Simulation summary

Calculations on LiKB2O4 (#31) with HSE yield a theoretical band gap of 6.34 eV.
With HSEsol, we obtain for KZnP (P63/mmc) a theoretical band gap of 1.65 eV.
With r2SCAN+D4, we obtain for SeO2Cl2 (#14) a theoretical band gap of 3.32 eV.
With DD-RSH-CAM, we obtain for Mg2PN3 (#9) a theoretical band gap of 5.81 eV. In the lab, Mg2PN3 (Cmc21) shows a band gap of 5.0 eV (powder, diffuse reflectance).
Calculations on AgAc3GeS7 (#173) with HSE yield a theoretical band gap of 3.13 eV.
With evGW0, we obtain for Li2SiN2 (#122) a theoretical band gap of 5.97 eV.
Calculations on NaBa2Cd6 (I41/amd) with r²SCAN yield a theoretical band gap of 0.00 eV.
Calculations on Ba8(O2)9 (Fmmm) with r²SCAN yield a theoretical band gap of 0.26 eV.